Se₆Br₂ (space group C2)
functional: DFT-r2SCAN
volume per atom: 33.5 Å³ per atom

B2 OsAl
functional: DFT-r2SCAN
volume per atom: 13.5 Å³ per atom

Cs2CdGe4 (space group Imm2), gap: HSE06, wavelength: 1550, thickness: 500
functional: r²SCAN+rVV10 with independent particles and HSE06's gap, at long wavelengths
static refractive index in the independent-particle approximation: 2.72
zero-frequency birefringence at the independent-particle level: 0.611

PdP₄S₆ (space group F4̄3m)
functional: r²SCAN+rVV10
volume per atom: 24.7 Å³ per atom

SrGa₄As₄ (space group P3̄m1)
functional: DFT-r2SCAN
net magnetization: 0.00 Bohr magnetons per atom

LiRe₂ (space group P6₃/mmc)
functional: DFT-r2SCAN
E_f: 0.24 eV/atom

KF3 (space group I4/mcm)
functional: r²SCAN+rVV10
net magnetization: 0.00 Bohr magnetons per atom

Hf₂CS (space group R3̄m)
functional: DFT-r2SCAN
E_f: -1.40 eV/atom

NaBiTi2O6 (space group R3)
functional: r²SCANh
calculated Eg (direct): 4.05 eV
bandgap calculated with spin–orbit coupling (SOC): 3.70 eV
ρ_calc: 6.04 g/cm³
observed: Bi0.5Na0.5TiO3 (rhombohedral perovskite, R3c): band gap 3.07 eV (powder, UV-vis absorption); Na0.5Bi0.5TiO3 (alloy, rhombohedral perovskite, R3c): density 6.01 g/cm³ (ceramic, X-ray density, powder XRD Rietveld); NaBiTi2O6 (alloy, R3c): band gap 3.26 eV (diffuse reflectance)

YIrP (space group I4₁md)
functional: DFT-r2SCAN
E_f: -1.35 eV/atom

Sc₂WO₆ (space group Pbcn)
functional: r²SCAN, of the electrons alone, at long wavelengths
optical refractive index: 2.247
optical birefringence: 0.058

TiReTc₂ (space group Fm3̄m)
functional: PBEsol with the coupling to phonons
γ: 12.46 mJ/(mol K²)

BeAl₃ZrO₃(BO₃)₃ (space group R32)
functional: DFT-r2SCAN
volume per atom: 8.9 Å³ per atom

InGaF₄ (space group Cmcm)
functional: DFT-r2SCAN
volume per atom: 15.8 Å³ per atom

Y2PI2 (space group P-3m1)
functional: phonons alone in PBEsol, at 300 K
electron mean free path λ (300 K): 11.3 nm

TlInCl₂ (space group P2₁/m)
functional: r²SCAN+rVV10
ρ_calc: 5.60 g/cm³
energy of cohesion: 3.01 eV/atom

BaPdO2 (space group Cmcm)
functional: DFT-r2SCAN
fractional contribution of intermode tunnelling to κph at T = 300 K from the phonon Boltzmann equation in r2SCAN: 2 %
maximum-to-minimum directional phonon thermal conductivity ratio at 300 K from the r²SCAN functional: 2.7
lattice thermal conductivity along the least conductive direction at 300 K (r2SCAN): 4.21 W/(m·K)
mode-averaged phonon linewidth normalized by frequency at 300 K with the r2SCAN meta-GGA: 2.3 %
r2SCAN-BTE phonon thermal conductivity at 300 K, maximised over all directions: 11.33 W/(m·K)
phonon mean free path at 50% cumulative lattice thermal conductivity at 300 K (BTE, r2SCAN): 19.8 nm

KNaBi₂ (space group P2₁/c)
functional: r²SCAN+rVV10
E_f: -0.41 eV/atom

KAg₂VO₄ (space group I4̄2m)
functional: DFT-r2SCAN
volume per atom: 15.2 Å³ per atom

PdBi₂ (space group Fm3̄m)
functional: DFT-PBEsol
square-wire resistivity ρ (w = 8 nm, T = 300 K, SOC included): 34.2 micro-ohm cm

MgCuGe (space group P4/nmm)
functional: DFT-r2SCAN
smallest eigenvalue of the plasma frequency tensor: 4.82 eV
solar absorptivity of a planar surface: 40 %
LSPR quality factor −ε′/ε″ (λ = 800 nm): 0.92
800 nm reflectivity: 70 %
visible light transmittance of a film 10 nm thick: 55 %
difference in reflectivity between polarization directions at a wavelength of 800 nm: 28 points

Sn₂SeBr₂ (space group R3̄m)
functional: rev-vdW-DF2
net magnetization: 0.00 Bohr magnetons per atom

ZrNiBi (space group F-43m)
functional: DFT-r2SCAN
line resistivity at 8 nm linewidth and 300 K (square cross-section, r2SCAN): 61.5 micro-ohm cm

KGeBrCl₂ (space group P2₁/m)
functional: r²SCAN+rVV10
net magnetization: 0.00 Bohr magnetons per atom

PaH₂ (space group Fm3̄m)
functional: DFT-r2SCAN
net magnetization: 0.00 Bohr magnetons per atom

GaSeCl (space group Pnnm)
functional: a calculation of effective masses (r²SCAN on HSE06+D3's structure, without spin-orbit coupling)
⟨mh*⟩: 2.07 m₀
electron effective mass for density of states calculations: 0.34 m₀
lightest principal electron mass: 0.20 m₀
m*e along the heaviest axis: 0.55 m₀
interband spacing to the next-higher band at the electron band edge: 0.57 eV
density of states effective mass of holes mdh: 3.79 m₀

CaAl₂As₂ (space group R3̄m)
functional: r²SCAN+rVV10
volume per atom: 23.1 Å³ per atom

Ra3Ho4O9 (space group R32)
functional: DFT-HSE06
remark: 4f levels left out
calculated bandgap energy: 4.37 eV

RaAc₂Te₃S₃ (space group Pmmn)
functional: r²SCAN+rVV10
E_f: -1.90 eV/atom

LiMg₃ (space group Fm3̄m)
functional: isotropic Eliashberg theory in PBEsol
isotropic Eliashberg Tc: 0.0 K

AgLaOTe (space group P4/nmm), start: r²SCAN
functional: derived from G0W0 from r²SCAN
distance of the one-shot GW band gap from 1.7 eV: 0.91 eV

PbSnF₆ (space group R3̄)
functional: DFT-PBEsol
E_f: -2.43 eV/atom